SnGe (R-3m, #166)
functional: DFT (LDA)
volume: 28.6 Å³ per atom

InTi2HfB (P4/mmm, #123)
functional: AM05
volume: 16.8 Å³ per atom

InRb2SbTe4 (P2/m, #10)
functional: PET-MAD-S 1.6 (machine-learned potential)
volume: 36.8 Å³ per atom

SnMoW (I4/mmm, #139), P = 3 GPa
functional: DFT-HSE06
volume: 18.2 Å³ per atom

TiMo (Amm2)
functional: DFT-HSE06
volume: 15.8 Å³ per atom

Rh2Ta (Cmmm, #65), biaxial ε_∥ = -1.6%, (001) plane
functional: DFT-HSE06
volume: 14.5 Å³ per atom

Zn2Mg4S4TeSe (Cm, #8)
functional: DFT-HSE06
volume: 23.8 Å³ per atom

α-Ti (P63/mmc, #194), ε_[0001] = +2%, uniaxial
functional: HISS
volume: 17.3 Å³ per atom
observed: unstrained Ti (P63/mmc): volume = 17.66 Å³/atom (diffraction)